| compound | symmetry | case | lab value | functional | calculated lowest direct bandgap [eV] |
|---|---|---|---|---|---|
| WSeTe | Pmmn, no. 59 | - | - | DFT (LDA) | 0.790 |
| Al2GeSe | I-42d | (110) surface, 8.1 Å film | - | hybrid DFT (HSE06) | 1.517 |
| GaIn2TeSe2 | Cm, no. 8 | - | - | DFT (LDA) | 0.296 |
| TiZrMgO5(001) slab | C2/m, no. 12 | 10.2 Å film | - | hybrid DFT (HSE06) | 3.742 |
| Ta3O7F | Cmmm, no. 65 | - | - | DFT (LDA) | 2.818 |
| ordered BaS0.25Se0.75(11-20) slab | R-3m, no. 166 | 4.6 Å film | - | hybrid DFT (HSE06) | 3.256 |
| SnPb3S3Se(11-20) slab | R3m, no. 160 | 4.2 Å film | - | hybrid DFT (HSE06) | 2.154 |
| Cs2Pt2NiSe4 | Fmmm | (110) surface, 5.7 Å film | - | HSE12s | 0.444 |
| Re2SSe3 | P-1 | - | - | HSE06+D3 | 1.782 |
| YO2(010) slab | C2/m, no. 12 | 3.7 Å film | - | hybrid DFT (HSE06) | 4.153 |
| SrCu2SiS4 | I-42m | (100) surface, 6.1 Å film | bulk SrCu2SiS4 (P31): smallest direct gap 3.4 eV (powder, diffuse reflectance) | DFT (LDA) | 1.624 |
| ordered CaS0.8Se0.2(100) slab | C2/m, no. 12 | 11.6 Å film | - | hybrid DFT (HSE06) | 1.742 |
| CdPb2STe2(11-20) slab | P-3m1, no. 164 | 6.5 Å film | - | hybrid DFT (HSE06) | 1.279 |
| AuLiH2 | R-3m, no. 166 | - | - | sX-LDA | 1.650 |
| SnRbCl2I(110) slab | P2_1/m, no. 11 | 9.2 Å film | - | DFT (LDA) | 3.157 |
| Ge2PtSe2Te2 | C2/m, no. 12 | atomically thin sheet, 1 layer | - | HSE06+D3 | 1.645 |
| K2NiF4-type dicalcium silicate(100) slab | - | 8.9 Å film | - | HSEsol | 4.479 |
| AlSc2Y2N5(100) slab | C2/m, no. 12 | 14.1 Å film | - | hybrid DFT (HSE06) | 0.475 |
| ordered Mg0.4Cd0.6Te | Imm2, no. 44 | - | Mg0.4Cd0.6Te (alloy, F-43m): band gap 2.35 eV (film, 5 K) | hybrid DFT (HSE06) | 2.145 |
| CuIn2AsTe2 | I-4m2 | (100) surface, 8.7 Å film | - | GAM | 0.216 |
| BaPdO3 | C2/m | (010) surface, 11.3 Å film | - | hybrid DFT (HSE06) | 2.943 |
| BaH2TeO2F4 | Pmn2_1, no. 31 | - | optical gap 5.9 eV | HISS | 7.229 |
| PtZrSSe3 | Pm, no. 6 | atomically thin sheet, 1 layer | - | r2SCAN+D3(BJ) | 1.003 |
| CdZn4S5 | Imm2 | (010) surface, 9.6 Å film | CdZn4S5 (alloy, F-43m): band gap 3.25 eV (film, 190 nm, optical absorption) | SOGGA | 1.992 |